{"compound": "RbSrBi", "space_group": "P4/nmm", "method": "DFT (PBEsol)", "remark": "without LO-TO splitting", "top optical phonon [cm⁻¹]": 129}
{"compound": "orthorhombic-II HfO2", "method": "r2SCAN+SOC", "volume [Å³ per atom]": 9.9, "experimental value": "HfO2 (P21/c): volume = 11.53 Å³/atom (diffraction)"}
{"compound": "Ta4Zr2C3", "space_group": "P31m", "method": "TM", "volume [Å³ per atom]": 14.6}
{"compound": "Rb2NbSeCl5", "space_group": "I4mm", "method": "PET-MAD-S 1.6 (machine-learned potential)", "remark": "without LO-TO splitting", "top optical phonon [cm⁻¹]": 347}
{"compound": "Zr2TiRh3", "space_group": "P4/mmm", "method": "r2SCAN meta-GGA", "density of states within about 0.2 eV of the Fermi level [states/eV per atom]": 0.921, "Drude plasma energy (mean over directions) [eV]": 3.949, "Drude plasma energy (in the basal plane) [eV]": 4.484, "Drude plasma energy (along c) [eV]": 2.562, "resistivity times mean free path, ρλ (mean over directions) [10⁻¹⁶ Ω m²]": 11.75, "resistivity times mean free path, ρλ (in the basal plane) [10⁻¹⁶ Ω m²]": 9.426}
{"compound": "B5PAs3Sb", "space_group": "R3m", "method": "HISS+SOC", "calculated smallest direct gap [eV]": 2.576}
{"compound": "CdZn4S3Te2", "space_group": "R3m", "system": "at 1 GPa", "method": "HSE12s", "lowest optical phonon at the zone centre (negative if imaginary) [cm⁻¹]": 29.19}
{"compound": "TlGaO2Cl2", "space_group": "C2/c", "method": "r2SCAN+D3(BJ)", "mean electron mass [electron masses]": 0.31}
{"compound": "Ga5PSb4", "space_group": "Cm", "method": "PET-OMAD-S (machine-learned potential)", "elastic Debye temperature [K]": 257.1}
{"compound": "ecandrewsite (ZnTiO3)", "system": "+1.2% biaxial strain in the (0001) plane", "method": "r2SCAN meta-GGA", "remark": "without LO-TO splitting", "top optical phonon [cm⁻¹]": 689}
{"compound": "Li2TlAsBr6", "space_group": "R-3", "system": "on the lattice of Li2TlSbBr6", "method": "HSE06 hybrid DFT", "calculated smallest direct gap [eV]": 3.317}
{"compound": "CsLi2TeCl", "space_group": "I4mm", "method": "DFT (PBEsol)", "lowest optical phonon at the zone centre (negative if imaginary) [cm⁻¹]": 53.59, "mean electronic relative permittivity": 3.841, "long-wavelength refractive index (mean over directions)": 1.960, "birefringence (extraordinary less ordinary index)": -0.080}
{"compound": "CrB-type VB", "system": "+1.2% biaxial strain in the (100) plane", "method": "optB88-vdW", "lowest optical phonon at the zone centre (negative if imaginary) [cm⁻¹]": 257.9}
{"compound": "orthorhombic tridymite (SiO2)", "space_group": "C222_1", "system": "at 1.5 GPa", "method": "r2SCAN meta-GGA", "lowest optical phonon at the zone centre (negative if imaginary) [cm⁻¹]": 56.57}
{"compound": "Bi4O7", "space_group": "P-1", "system": "-2% biaxial strain in the (001) plane", "method": "DFT (PBEsol)", "remark": "without LO-TO splitting", "top optical phonon [cm⁻¹]": 629}
{"compound": "NaGeSb", "space_group": "P3m1", "method": "BEEF-vdW", "remark": "without LO-TO splitting", "top optical phonon [cm⁻¹]": 213}